When C6H4S4 (P21/c) is measured, a = 7.352, b = 4.018, c = 13.901 Å (single crystal, 290 K, single-crystal X-ray diffraction, on the paper's own axes). r²SCAN+D3(BJ) predicts that α-tetrathiafulvalene (C$_6$H$_4$S$_4$) (P2$_1$/c) (pressure: 0.5 GPa) has an a-axis lattice constant of 7.195 Å, a lattice constant b of 3.830 Å, a c of 13.52 Å, a ρ of 1.855 g/cm^3, a mean nearest-neighbor separation of 1.306 Å and a d$_{min}$(C–first shell) of 1.079 Å. HSE06 gives MgCd5O6 (P31m) a theoretical electronic band gap of 1.6 eV. PBEsol predicts that Hg$_2$Zn$_2$S$_3$Te (R3m) (biaxially strained by +1% in the (11$\bar{2}$0) plane, cell otherwise fixed) has a theoretical electronic band gap of 0.0 eV. SevenNet-0+D3(BJ) (machine-learned potential) predicts that Cs$_2$MgCoAg$_2$S$_4$ (C222) has a formation enthalpy of -0.8 eV atom⁻¹. As measured, S (Fddd) at ambient pressure has a volume of 25.78 Å³/atom (diffraction). rev-vdW-DF2 predicts that S (C2/m) (at 6 GPa) has an average volume per atom of 19 Å³/atom. MACE-MPA-0 (machine-learned potential) gives Cs$_2$IrBr$_5$ (P4/mmm) a modulus of rigidity (Hill average) of 5.11 GPa, a VRH Young's modulus of 12.72 GPa, a single-crystal elastic constant C11 of 14.62 GPa, a single-crystal elastic constant C12 of 1.98 GPa, a single-crystal elastic constant C13 of 3.83 GPa and a single-crystal elastic constant C33 of 32.04 GPa. r2SCAN predicts that B2NP (Pmn21) has a hole conductivity effective mass (directional harmonic mean) of 0.352 m₀, a modulus of rigidity (Hill average) of 211.8 GPa, a VRH Young's modulus of 485.6 GPa, a ν$_{VRH}$ of 0.146 and a Vickers hardness (empirical model) of 31.98 GPa. vdW-DF-C09 gives HfZr4CN4 (R3m) an average DOS within approximately ±0.2 eV of the Fermi level of 0.313 states/eV per atom.